Simulation summary

Formula & Space group & Case & Method & Remark & Result & measured \\
\hline
β-mercuric sulfide & - & - & RPBE+D3 & - & volume 26.3 Å³/atom & volume 25.05 Å³/atom (diffraction) \\
Ca1 Co4 Si4 Zr1 & C2/m, monoclinic & (010)-oriented surface, 5.7 Å thick layer & SevenNet-l3i5 (machine-learned potential) & - & surface energy 1.80 J/m2 & - \\
BeSiP2 & - & (11-20) film, about 11 Å thick (on the ordered crystal's own axes), with As for the outermost P & HSE03 & - & ionization energy 5.51 eV & - \\
palladium diselenide & Pa-3, cubic & - & GGA-PBEsol & - & lattice constant a 6.152 Å & - \\
vacancy-ordered double perovskite cesium hexachlorotellurate & Fm-3m, cubic & (111)-oriented surface, 18.1 Å thick layer & HSE06 hybrid DFT & - & ionization energy 6.66 eV & - \\
fcc palladium & - & (111)-oriented surface, 4.5 Å thick layer & RPBE & - & density of states within about 0.2 eV of the Fermi level 2.307 states/eV per atom & - \\
Al2 As1 Ga1 P2 & P3m1, trigonal & (11-20)-oriented surface, 5.9 Å thick layer & GGA-PBE & - & electron affinity 4.94 eV & - \\
O6 Pb1 Sn1 Ti1 Zr1 & R3m, rhombohedral & - & LDA+U & - & mean electron effective mass 1.10 m_e & - \\
BiSb3Te6 & Cm & - & GGA-PBEsol & - & density of states within about 0.2 eV of the Fermi level 0.044 states/eV per atom & - \\
Br12 Li1 Na1 Nb2 & Pc, monoclinic & 2D form, 2 monolayers & r2SCAN+rVV10 & doubtful & electron affinity 5.27 eV & - \\
ordered WS$_{0.5}$Se$_{1.5}$ & Pmc2$_{1}$, orthorhombic & - & PBE+D3(BJ) & - & volume 19.3 Å³/atom & - \\
Al3InPAs3 & Amm2 & - & GGA-PBEsol & - & formation energy -0.39 eV/atom & - \\
ordered Cd$_{0.5}$Zn$_{0.5}$Te & P3m1, trigonal & (11-20)-oriented surface, 8.8 Å thick layer & SevenNet-0 (machine-learned potential) & - & surface energy 0.13 J/m2 & - \\
Ir1 Pt1 Si2 & Pmn2$_{1}$, orthorhombic & (100)-oriented surface, 3.5 Å thick layer & r2SCAN meta-GGA & - & surface energy 1.54 J/m2 & - \\
Ge1 O4 Ti1 & Cmmm, orthorhombic & - & PBE0 & - & computed widest gap near the Fermi level 3.670 eV; computed gap between filled and empty levels 3.670 eV & - \\
Cd1 Mg1 O4 Zn2 & P3m1, trigonal & (11-20)-oriented surface, 6.7 Å thick layer & GGA-PBE & - & ionization energy 5.88 eV & - \\